[MEAM (force field)] monoclinic intermetallic Ag4Cu (space group #15): atomic volume = 15.8 A^3/atom
[MACE-MPA-0 (machine-learned potential)] tetragonal intermetallic Ru2CoNi2Al5 (space group #99): atomic volume = 12.6 A^3/atom
[PET-OMat-S (machine-learned potential)] HfTi3Si4 (space group Pmc21): atomic volume = 15.6 A^3/atom
[r²SCAN] NaCoF3 (space group Cmcm): atomic volume = 11.3 A^3/atom [experiment: NaCoF3 (Pnma): volume = 11.83 Å³/atom (293 K, diffraction)]